Simulation summary

| Crystal | Space group | System | measured | Method | Remark | Volume [Å³/atom] |
|---|---|---|---|---|---|---|
| C4HfSiZr2 | P3m1 | - | - | SevenNet-l3i5 (machine-learned potential) | - | 15.1 |
| In8W | I4/mmm | - | - | HSE06 hybrid DFT | - | 23.5 |
| trizinc dinitride (Zn3N2) | Fmmm | -1.2% axial strain in the [001] direction | - | r2SCAN meta-GGA | - | 11.6 |
| GaY4Zn3 | R-3m | under an applied pressure of 1 GPa | - | r2SCAN meta-GGA | - | 22.3 |
| GePb4Te5 | I4 | - | - | PET-MAD-S 1.6 (machine-learned potential) | - | 33.8 |
| ordered Cd0.875Hg0.125S0.875Se0.125 | R3m | -1% axial strain in the [0001] direction | - | r2SCAN meta-GGA | - | 25.9 |
| Co3Sn4 | R-3m | - | - | DFT (PBEsol) | - | 16.7 |
| distrontium stannate (Sr2SnO4) | P21/c | - | - | r2SCAN meta-GGA | - | 16.5 |
| CrCsO6Te | P312 | under an applied pressure of 5 GPa | - | MACE-MPA-0+D3(BJ) (machine-learned potential) | - | 15.8 |
| FeNi2Ta | P4/mmm | - | - | DFT (PBEsol) | - | 11.8 |
| lead ferrotantalate (Pb2FeTaO6) | P4/mmm | - | - | r2SCAN meta-GGA | not the ground state | 12.9 |
| TiCo2Sn | P4/mmm | -0.5% biaxial strain in the (001) plane | unstrained TiCo2Sn (Fm-3m): volume 13.96 Å³/atom (diffraction) | r2SCAN meta-GGA | - | 14.2 |
| HfSe6SnZr | P3m1 | - | - | BEEF-vdW | - | 28.5 |
| BiGeRb | P63mc | - | - | DFT (PBEsol) | - | 35.3 |
| O4Pb2Ti | I4/mmm | under an applied pressure of 12 GPa | - | HSE06 hybrid DFT | - | 13.0 |
| RhSn4 | P3121 | (11-20) biaxial strain, ε = +1% | - | MACE-MPA-0 (machine-learned potential) | - | 23.8 |
| CS14 | R-3m | at 6 GPa | CS14 (R-3m) at ambient pressure: volume 25.30 Å³/atom (diffraction) | r2SCAN+D4 | - | 20.1 |
| Ca2C | Fm-3m | - | - | DFT (PBEsol) | - | 19.9 |
| MoN4Na2Sn | I-4 | - | - | DFT (PBEsol) | - | 15.4 |
| C4Ta2WZr | C2/m | - | - | r2SCAN+D3(BJ)+SOC | - | 11.2 |
| Hg3S2Se | P63mc | - | - | HSE06 hybrid DFT | - | 27.2 |
| AgGaSTe | R3m | - | - | r2SCAN+D3(BJ) | - | 23.3 |
| Ag2SmZn | C2/c | - | - | PET-OMat-S (machine-learned potential) | - | 21.1 |
| 2H-carborundum | - | - | volume 10.34 Å³/atom (diffraction) | GFN1-xTB (tight binding) | - | 11.3 |
| Ca3AlNSb2 | Immm | - | - | MACE-MPA-0 (machine-learned potential) | - | 23.3 |
| AuAsO4 | C2/c | - | - | r2SCAN meta-GGA | - | 15.3 |
| S6Sn2W | C2/m | - | - | rev-vdW-DF2 | - | 22.4 |
| AuSn | P4/mmm | - | AuSn (P63/mmc): volume 22.35 Å³/atom (diffraction) | WC | - | 21.3 |
| LiSb3O4Br2 | Amm2 | +1% biaxial strain in the (100) plane | - | DFT (PBEsol) | - | 17.5 |
| As2CrGa2 | Ibam | - | - | SevenNet-0 (machine-learned potential) | - | 17.3 |
| AsGaSe2Te | R3m | under an applied pressure of 8 GPa | - | rev-vdW-DF2 | - | 21.2 |
| Ca2O8SnTi2 | C2/m | +3% axial strain in the [001] direction | - | MACE-MPA-0+D3(BJ) (machine-learned potential) | - | 13.1 |